Simulation summary

Si2CGe (Pmn21) / TPSS / volume 14.9 Å³/atom
BiAlO3 (R3m), at 2.5 GPa / PBEsol+D3(BJ) / calculated band gap 2.45 eV
HfNb2CN2 (Imm2, no. 44), uniaxial [010] strain of +2.4%, laterally clamped / PET-MAD-S 1.6 (machine-learned potential) / energy relative to the unstrained cell 10.55 meV/atom / uniaxial stress, positive in tension 11.93 GPa
ordered Sn0.3Si0.7 (R3m, no. 160), ε_biax = -0.8% in the (0001) plane / DFT (r2SCAN) / volume 24.0 Å³/atom
IrSn2 (Fm-3m) / DFT (r2SCAN) / elastic constant C44 34.05 GPa
ordered CoNiGe0.5Si1.5 (Pm, no. 6), ε_biax = -0.5% in the (001) plane / DFT (r2SCAN) / calculated band gap 0.00 eV
CaMgSeTe (R3m, no. 160) / PET-OMat-S (machine-learned potential) / shear modulus (Hill average) 26.06 GPa / Young's modulus (Hill average) 65.90 GPa / elastic constant C11 79.04 GPa / elastic constant C12 29.52 GPa / elastic constant C13 30.35 GPa / elastic constant C33 80.56 GPa
ordered Ga0.5Al0.5BN2 (R3m, no. 160) / DFT-PBEsol / mean electron mass 0.41 m_e
Zr2CSi (Pmmn, no. 59), at a pressure of 4.5 GPa / DFT (r2SCAN) / lattice constant a 3.301 Å / lattice constant b 5.109 Å / lattice constant c 7.503 Å / density 5.840 g/cm³ / mean distance to the nearest neighbour 2.365 Å / shortest distance from C to its first shell of neighbours 2.286 Å
LiTaO3 (Pm-3m) / DFT (r2SCAN) (remark: doubtful) / mean electron mass 0.42 m_e
ordered Al0.5Ga0.5N (P4/mmm, no. 123), uniaxial [110] strain of +1%, laterally clamped / PET-OMat-S+D3(BJ) (machine-learned potential) / energy relative to the unstrained cell 1.058 meV/atom / uniaxial stress, positive in tension 3.731 GPa
hexagonal tungsten mononitride (P-6m2, no. 187) / DFT-PBE / density of states within about 0.2 eV of the Fermi level 0.493 states/eV per atom / mean Fermi velocity 7.311 10⁵ m/s
Hf2Au (I4/mmm), +3% biaxial strain in the (001) plane / WC / density of states within about 0.2 eV of the Fermi level 0.477 states/eV per atom / mean Fermi velocity 3.975 10⁵ m/s / energy relative to the unstrained cell 16.35 meV/atom / mean in-plane stress, positive in tension 4.083 GPa
HfNi2Si2 (I4/mmm, no. 139) / DFT-PBE / resistivity times mean free path, ρλ (along c) 7.397 10⁻¹⁶ Ω m²
HfZr3O8 (Pmm2), +0.8% biaxial strain in the (100) plane / DFT-PBE / calculated smallest direct gap 4.207 eV
Hg4S2SeTe (P1), P1 order with 58% unlike pairs / PBE+D3 (remark: doubtful: it includes the strain energy of another functional's geometry) / energy relative to the Cm order with 46% unlike pairs -7.702 meV/atom
PdNiGe (P3m1, no. 156) / DFT-PBE / volume 14.2 Å³/atom
ordered Sc0.5Ga0.5N (P4/mmm, no. 123), -0.8% uniaxial deformation along [100] / DFT (LDA) / calculated band gap 0.00 eV
WSSe (P-6m2, no. 187), ε_biax = +2.4% in the (0001) plane / r2SCAN+D3(BJ) / energy relative to the unstrained cell 17.98 meV/atom / mean in-plane stress, positive in tension 5.975 GPa
BeCd2ZnSe4 (Pm, no. 6), ε_biax = +1.5% in the (100) plane / DFT-PBE / lattice constant a 6.766 Å / lattice constant b 4.150 Å / lattice constant c 7.193 Å / density 5.057 g/cm³ / mean distance to the nearest neighbour 2.428 Å / shortest distance from Cd to its first shell of neighbours 2.620 Å
Ag2CuIn (P3m1, no. 156), +4.5% [11-20]/[0001] shear strain / DFT (r2SCAN) / mean distance to the nearest neighbour 2.706 Å / shortest distance from In to its first shell of neighbours 2.711 Å / longest distance from In to its first shell of neighbours 3.097 Å
ordered ZnSn0.5Ge0.5O3 (R3, no. 146), ε_biax = -0.75% in the (10-10) plane / rigid-ion Morse (force field) / volume 10.1 Å³/atom
ordered ZrMoSi1.5Ge0.5 (Pm, no. 6), at the lattice parameters of Zr2Ta2Si3Ge / DFT-PBE / density of states within about 0.2 eV of the Fermi level 0.728 states/eV per atom
Al4Zr2C5 (R-3m, no. 166), ε_biax = +1.5% in the (0001) plane / WC / density of states within about 0.4 eV of the Fermi level 0.172 states/eV per atom
WVO4 (P2_1/c, no. 14) / DFT-PBE / volume 11.0 Å³/atom
HfMn6Sn6 (P6/mmm) / DFT-PBE / net moment 1.01 μB/atom
TiRuO4 (P-42_1m, no. 113) / DFT (r2SCAN) / calculated band gap 0.00 eV
CsMn2P2 (I4/mmm, no. 139), ε_biax = +1.6% in the (001) plane / DFT-PBEsol / net moment 0.70 μB/atom
B2 ScAl (Pm-3m) / DFT-PBEsol / lattice constant a 3.345 Å / density 3.193 g/cm³ / mean distance to the nearest neighbour 2.897 Å / shortest distance from Sc to its first shell of neighbours 2.897 Å / longest distance from Sc to its first shell of neighbours 2.897 Å; vs experiment: a = 3.388 Å
ordered In0.5Ga0.375Al0.125N (P-4, no. 81) / DFT-PBEsol / lattice constant a 4.729 Å / lattice constant c 9.416 Å / density 6.368 g/cm³ / mean distance to the nearest neighbour 1.992 Å / shortest distance from In to its first shell of neighbours 2.137 Å / longest distance from In to its first shell of neighbours 2.151 Å
MgSn5O6 (Pm, no. 6), at a pressure of 2.5 GPa / PBE+D3(BJ) / volume 16.9 Å³/atom
Mn3WO6 (P-1, no. 2) / PBE+U / largest spin moment on one atom 4.610 μB; vs experiment: Mn3WO6 (Ni3TeO6-type, R3): ordered moment 4.4 μB (for Mn, 5 K, neutron powder diffraction)